Calculated properties

With rev-vdW-DF2, we obtain for rhombohedral B4C (space group R-3m) an elastic constant C33 of 521 GPa, an elastic constant C44 of 142 GPa and an elastic constant C66 of 191 GPa. With r2SCAN+rVV10, we obtain for gallium arsenide (GaAs) an elastic constant C33 of 119 GPa, an elastic constant C44 of 61.1 GPa and an elastic constant C66 of 61.1 GPa. In the lab, it shows a C44 of 59.5 GPa (298 K). With PBE0, we obtain for skutterudite rhodium triantimonide an elastic constant C33 of 213 GPa, an elastic constant C44 of 60.1 GPa and an elastic constant C66 of 60.1 GPa. Calculations on ferroelectric sodium nitrite with vdW-DF3-opt2 yield an elastic constant C33 of 71.0 GPa, an elastic constant C44 of 13.9 GPa and an elastic constant C66 of 9.2 GPa. Calculations on gamma'-molybdenum monocarbide with MS2 yield an elastic constant C33 of 487 GPa, an elastic constant C44 of 166 GPa and an elastic constant C66 of 172 GPa. With r2SCAN0, we obtain for NZP-type RbTi$_{2}$(PO$_{4}$)$_{3}$ an elastic constant C33 of 263 GPa, an elastic constant C44 of 93.7 GPa and an elastic constant C66 of 57.0 GPa. With r2SCAN+D4, we obtain for lithium hydride (LiH) (space group Fm-3m, No. 225) an elastic constant C33 of 85.1 GPa, an elastic constant C44 of 52.6 GPa and an elastic constant C66 of 52.6 GPa. Measurements on it find a C44 of 47.2 GPa (0 K, adiabatic, 7Li isotope). Calculations on magnetite (iron(II,III) oxide) (space group Fd-3m, No. 227) with DFT (PBEsol) yield an elastic constant C33 of 249 GPa, an elastic constant C44 of 61.4 GPa and an elastic constant C66 of 61.4 GPa. When Fe3O4 (Fd-3m) is measured, the C44 is 97.1 GPa (magnetite, single crystal, 298 K). Calculations on rock-salt potassium fluoride with HSE06+D3 yield an elastic constant C33 of 83.9 GPa, an elastic constant C44 of 12.8 GPa and an elastic constant C66 of 12.8 GPa. As measured, KF (Fm-3m) has a C44 of 12.8 GPa (rock salt, single crystal). Calculations on antifluorite magnesium germanide (space group Fm-3m, No. 225) with DFT (LDA) yield an elastic constant C33 of 120 GPa, an elastic constant C44 of 47.5 GPa and an elastic constant C66 of 47.5 GPa. When Mg2Ge (Fm-3m) is measured, the C44 is 46.5 GPa (sound velocities). Calculations on titanite-type CaSi2O5 (space group C2/c) with revTPSS yield an elastic constant C33 of 357 GPa, an elastic constant C44 of 22.1 GPa and an elastic constant C66 of 90.5 GPa. Calculations on zircon-type dysprosium vanadate with revPBE+D3 yield an elastic constant C33 of 299 GPa, an elastic constant C44 of 45.3 GPa and an elastic constant C66 of 15.9 GPa. Experiment gives it a C66 of 15 GPa (tetragonal I4_1/amd, 298 K, Brillouin scattering). With rVV10, we obtain for cubic aluminum phosphide an elastic constant C33 of 125 GPa, an elastic constant C44 of 62.3 GPa and an elastic constant C66 of 62.3 GPa. Calculations on jadarite NaLiHSiB$_{3}$O$_{8}$ with PBE0 yield an elastic constant C33 of 128 GPa, an elastic constant C44 of 32.2 GPa and an elastic constant C66 of 29.0 GPa. With HSE06+D3, we obtain for barium magnesium fluoride (BaMgF$_{4}$) (space group Cmc2$_{1}$, No. 36) an elastic constant C33 of 103 GPa, an elastic constant C44 of 24.2 GPa and an elastic constant C66 of 33.5 GPa. Calculations on skutterudite rhodium triarsenide with BEEF-vdW yield an elastic constant C33 of 202 GPa, an elastic constant C44 of 66.2 GPa and an elastic constant C66 of 66.2 GPa. With revPBE+D3, we obtain for GdFeO3 (space group Pnma) an elastic constant C33 of 257 GPa, an elastic constant C44 of 78.5 GPa and an elastic constant C66 of 102 GPa. With rVV10, we obtain for potassium magnesium carbonate (K$_{2}$Mg(CO$_{3}$)$_{2}$) (space group R-3m, No. 166) an elastic constant C33 of 66.8 GPa, an elastic constant C44 of 9.7 GPa and an elastic constant C66 of 59.4 GPa. Calculations on B2 nickel monoaluminide (space group Pm-3m, No. 221) with revPBE yield an elastic constant C33 of 199 GPa, an elastic constant C44 of 113 GPa and an elastic constant C66 of 113 GPa. In experiments on it, the C44 is 116 GPa. With revPBE+D3, we obtain for aluminate sodalite Ca$_{4}$Al$_{6}$WO$_{16}$ (space group I-43m, No. 217) (remark: D3 may have made this false) an elastic constant C33 of 104 GPa, an elastic constant C44 of 50.5 GPa and an elastic constant C66 of 50.5 GPa. With DFT (PBE), we obtain for Bi$_{2}$Ge$_{3}$O$_{9}$ (space group P6$_{3}$/m, No. 176) an elastic constant C33 of 60.2 GPa, an elastic constant C44 of 24.3 GPa and an elastic constant C66 of 37.3 GPa. Calculations on α-beryllium hydride (space group Ibam, No. 72) with r2SCAN+rVV10 yield an elastic constant C33 of 96.6 GPa, an elastic constant C44 of 33.9 GPa and an elastic constant C66 of 26.2 GPa. Calculations on CdSb-type zinc monoantimonide with OFR2 yield an elastic constant C33 of 100 GPa, an elastic constant C44 of 22.5 GPa and an elastic constant C66 of 37.1 GPa. Calculations on CdSb (space group Pbca) with r2SCANh yield an elastic constant C33 of 77.0 GPa, an elastic constant C44 of 16.6 GPa and an elastic constant C66 of 25.6 GPa. With vdW-DF-cx, we obtain for B1 rubidium fluoride an elastic constant C33 of 58.1 GPa, an elastic constant C44 of 10.0 GPa and an elastic constant C66 of 10.0 GPa. Experimentally, it has a C44 of 9.1 GPa (rock salt, single crystal). Calculations on TiFe (space group Pm-3m) with vdW-DF2 yield an elastic constant C33 of 344 GPa, an elastic constant C44 of 68.3 GPa and an elastic constant C66 of 68.3 GPa. In the lab, it shows a C44 of 74.9 GPa (B2 (CsCl type), ultrasonic resonance and velocity). With BLYP, we obtain for gamma-germanium nitride an elastic constant C33 of 308 GPa, an elastic constant C44 of 202 GPa and an elastic constant C66 of 202 GPa. With optB86b-vdW, we obtain for cubic trivanadium silicide an elastic constant C33 of 239 GPa, an elastic constant C44 of 67.3 GPa and an elastic constant C66 of 67.3 GPa. Measurements on it find a C44 of 81 GPa (300 K). With vdW-DF3-opt2, we obtain for α-zirconium an elastic constant C33 of 170 GPa, an elastic constant C44 of 22.5 GPa and an elastic constant C66 of 39.7 GPa. Measurements on it find a C33 of 165 GPa (hexagonal, single crystal, 298 K), a C44 of 32 GPa (single crystal, ultrasonic) and a C66 of 43.2 GPa (α, single crystal, 73 K). With HSE06+D3, we obtain for Ba (space group Im-3m) an elastic constant C33 of 12.3 GPa, an elastic constant C44 of 11.1 GPa and an elastic constant C66 of 11.1 GPa. In the lab, it shows a C44 of 10 GPa (bcc). With revPBE+D3, we obtain for gamma-titanium aluminide (space group P4/mmm, No. 123) an elastic constant C33 of 186 GPa, an elastic constant C44 of 138 GPa and an elastic constant C66 of 44.7 GPa. Calculations on C15 ZrFe$_{2}$ (space group Fd-3m, No. 227) with DFT (r2SCAN) yield an elastic constant C33 of 230 GPa, an elastic constant C44 of 94.6 GPa and an elastic constant C66 of 94.6 GPa.